First-principles data

| Compound | Space group | System | Theory | Remark | Result | lab value |
|---|---|---|---|---|---|---|
| orthorhombic O20Sn7Ti3 | Cmmm | (100) face | r2SCAN meta-GGA | - | surface energy 1.06 J/m2 | - |
| orthorhombic AlNd3O6 | Cmc21 | - | HSE06+D3 | - | energy of formation -3.49 eV/atom | - |
| triclinic Mn3O6Pa | P1 | - | derived from displacements and Berry phases for the dielectric response (r²SCAN) | - | mean frequency of the polar vibrations 236 cm⁻¹ | - |
| trigonal Bi2LaMg2 | P-3m1 | - | r2SCAN meta-GGA | - | ratio of the second-greatest to the greatest of the three principal plasma energies 1; share of sunlight that a flat surface absorbs 59 %; transmittance of daylight through a film 10 nm thick 29 %; plasmonic quality −ε1/ε2 at 633 nm 0.00; reflectance at 633 nm 41 %; contrast of the reflectance between polarisations at 633 nm 8 points | - |
| orthorhombic Ge2RhY | Cmcm | - | r2SCAN meta-GGA | - | volume 19.1 Å³/atom | - |
| orthorhombic ordered Mg0.8Zn0.2Se | Cmc21 | - | r2SCAN meta-GGA | - | density 3.63 g/cm³; energy above competing phases 7 meV/atom; cohesive energy 3.44 eV/atom | - |
| Pd5AlSb | P4/mmm | (112) surface | r2SCAN meta-GGA | - | surface energy 1.30 J/m2 | - |
| orthorhombic CdHg2SeTe2 | Imm2 | - | r²SCANh | - | energy of formation -0.40 eV/atom | - |
| hexagonal C3GaZr4 | P63/mmc | - | r2SCAN meta-GGA | - | shear modulus 125 GPa; Young's modulus 301 GPa | - |
| tetragonal LaTh | P4/mmm | - | GGA-PBEsol | - | phonon-limited resistivity at 300 K 39.7 μΩ cm | - |
| hexagonal AgGdSn | P63mc | - | r2SCAN meta-GGA | - | density 8.78 g/cm³; energy above competing phases -78 meV/atom; cohesive energy 4.02 eV/atom; states at Fermi level 0.12 per eV per atom | - |
| trigonal I6MgZr | P-31c | - | r²SCAN+rVV10 | - | electrons' distance to the next band at their edge 0.04 eV; holes' least distance to the next band, among the states near their edge 0.00 eV; hole mass in the lightest direction 0.69 mₑ; hole mass in the heaviest direction 2.14 mₑ; distance from the holes' edge to the other spin's 0.00 eV; holes' distance to the next band at their edge 0.04 eV | - |
| Heusler YCu2In | Fm-3m | - | r²SCAN, from the optical spectrum | - | plasma energy of the free electrons 5.00 eV | - |
| trigonal CaN2Zn2 | P-3m1 | (0001) face | r2SCAN meta-GGA | - | ionization energy 3.88 eV | - |
| HfZr2C2 | C2/m | spin-orbit: if heavy | the Boltzmann equation for a metal (r²SCAN, scaled by Ziman's formula, with PBEsol's spin-orbit correction) | - | phonon-limited resistivity at 77 K by Ziman's formula 2.00 μΩ cm | - |
| rhombohedral Fe3Ni2 | R-3m | - | r²SCAN, at 300 K with vibrations | - | volume at 300 K with vibrations by r2SCAN 11.57 Å³ per atom | - |
| monoclinic ordered CuAlSe0.5S1.5 | C2 | - | r²SCANh | - | calculated least direct gap 2.77 eV; calculated band gap with spin-orbit coupling 2.77 eV; density 3.87 g/cm³; energy above competing phases 6 meV/atom | - |
| β1-InMg3 | - | - | r2SCAN meta-GGA | - | resistivity at 300 K of a square wire 8 nm wide in r2SCAN, with any correction for spin-orbit coupling 25.1 μΩ cm; Drude lifetime of the electrons at 300 K in r2SCAN, with any correction for spin-orbit coupling 12.5 fs; phonon-limited resistivity at 77 K by Ziman's formula in r2SCAN, with any correction for spin-orbit coupling 1.81 μΩ cm; plasma energy in r2SCAN, with any correction for spin-orbit coupling 6.10 eV; rise of the phonon-limited resistivity with temperature at 300 K in r2SCAN, with any correction for spin-orbit coupling 0.359 % per K; ratio of the highest to the lowest resistivity by direction 1.03 | - |
| chalcopyrite zinc germanium diarsenide | I-42d | temperature: 300 | Boltzmann equation in r²SCAN | - | mean lattice thermal conductivity at 300 K by the Boltzmann equation in r2SCAN 19.57 W/(m K); lattice thermal conductivity in its worst direction at 300 K by the Boltzmann equation in r2SCAN 19.31 W/(m K); ratio of the best direction's lattice thermal conductivity to the worst's at 300 K by the Boltzmann equation in r2SCAN 1.04; mean width of the phonons, as a share of their frequency, at 300 K by the Boltzmann equation in r2SCAN 0.69 %; share of the lattice thermal conductivity that is tunnelling between modes at 300 K by the Boltzmann equation in r2SCAN 1.22 % | thermal conductivity 11 W/(m K) (300 K) |
| orthorhombic ordered ZnSn0.5Si0.5N2 | Pmn21 | temperature: 300, mass of: N, mass: 56.0 | Boltzmann equation in r²SCAN, with N's mass set to 56 | - | share of the lattice thermal conductivity that is tunnelling between modes at 300 K by the Boltzmann equation in r2SCAN, with one element's mass changed 0.62 %; share of the heat-carrying phonons' scattering that is by four-phonon collisions at 300 K by the Boltzmann equation in r2SCAN, with one element's mass changed 3.5 %; free path beyond which half of the heat is carried at 300 K by the Boltzmann equation in r2SCAN, with one element's mass changed 198.7 nm; lattice thermal conductivity along a at 300 K by the Boltzmann equation in r2SCAN, with one element's mass changed 27.73 W/(m K); lattice thermal conductivity along b at 300 K by the Boltzmann equation in r2SCAN, with one element's mass changed 22.05 W/(m K); lattice thermal conductivity along c at 300 K by the Boltzmann equation in r2SCAN, with one element's mass changed 29.23 W/(m K) | - |
| tetragonal LiMgZr | P4/nmm | - | r2SCAN meta-GGA | - | density 3.11 g/cm³; energy above competing phases 17 meV/atom; cohesive energy 3.01 eV/atom; states at Fermi level 0.53 per eV per atom | - |
| trigonal AsPr3Se2 | P-3m1 | - | r2SCAN meta-GGA | - | density 6.55 g/cm³; energy above competing phases 12 meV/atom; states at Fermi level 0.41 per eV per atom | - |
| orthorhombic hafnium pentatelluride | Cmcm | - | vdW-DF3-opt2 | - | net moment 0.00 μB/atom | - |
| triclinic lithium samarium double molybdate | P1 | - | HSE06 hybrid DFT | - | density 5.11 g/cm³ | - |
| ScNbNi2Ge2 | R3m | - | HSE06 hybrid DFT | - | calculated band gap 0.83 eV | - |
| monoclinic CN3O2Rb | Pm | - | G0W0 from r²SCAN (with r²SCAN's spin-orbit coupling added) | - | calculated least direct gap by G0W0 with spin-orbit coupling 7.75 eV; calculated excess of the least direct gap over the band gap by G0W0 with spin-orbit coupling 0.42 eV | - |
| cadmium(II) telluride | - | - | r²SCAN+rVV10, quasi-harmonic to first order | - | mean linear thermal expansion at 300 K by r2SCAN 4.4 10⁻⁶/K; mean linear thermal expansion from 300 to 1000 K by r2SCAN 4.6 10⁻⁶/K; mean Grüneisen parameter at 300 K by r2SCAN 0.47; thermal pressure coefficient at 300 K by r2SCAN 0.55 MPa/K | linear thermal expansion coefficient 5 10⁻⁶/K (300 K), Grüneisen parameter -0.85 (zincblende, low-temperature limit, from thermal expansion) |
| orthorhombic O6Sr3V | Cmc21 | - | r2SCAN meta-GGA | - | lowest optical vibration at Γ 67 cm⁻¹ | - |
| Sr12Al14O33 | I-4 | (100) surface | r²SCAN+rVV10 | - | surface energy 1.11 J/m2 | - |
| orthorhombic In2O6SnZn | Ibca | - | r²SCANh | without LO-TO splitting | top optical phonon 681 cm-1 | - |
| monoclinic Fe3Pd4 | C2/m | - | r2SCAN meta-GGA | - | mean ε2 of the transitions between bands from 800 to 2500 nm 42.0; mean absorption of a small sphere in water from 700 to 1350 nm 4.4 μm² per μm³; mean absorption of a small sphere in water from 400 to 700 nm 14.7 μm² per μm³ | - |
| Ga2TeSe2 | I41md | - | r2SCAN meta-GGA | - | lattice thermal conductivity in its best direction at 300 K by the Boltzmann equation in r2SCAN 3.04 W/(m K) | - |